Calculated properties

Crystal & Space group & Method & Cell volume per atom [Å^3/atom] & experiment \\
\hline
IrCo$_{4}$Al$_{5}$ intermetallic & Cmmm & r²SCAN & 11.8 & - \\
ytterbium aluminum germanide YbAl$_{2}$Ge$_{2}$ & P$\bar{3}$m1 & GGA-PBEsol & 20.3 & volume 21.34 Å³/atom (293 K, diffraction) \\
Ti$_{6}$CBi$_{2}$ & I4/mmm & GGA-PBEsol & 16.4 & - \\
La$_{2}$Sc intermetallic & R32 & PET-OMat-S (machine-learned potential) & 33.0 & - \\
WPtAg intermetallic & P4/nmm & r²SCAN & 16.0 & - \\
SnPt3Te8 & P-3m1 & SG4 & 25.1 & - \\
La$_{3}$Rh$_{4}$Ga$_{2}$ intermetallic & C2/m & r²SCAN & 21.1 & - \\
BaSrNi2Pb6 & Amm2 & HSE & 27.6 & - \\